DFT results

Q: What does optPBE-vdW give for Pb2ClF5 (I4mm)?
A: The computed smallest direct gap is 2.242 eV.

Task: estimate the rVV10 result for SeO3 (selenium(VI) oxide) (P2_1/c).
Answer: volume 14.7 Å³ per atom
When SeO3 (P-421c) is measured, the volume is 15.32 Å³/atom (diffraction).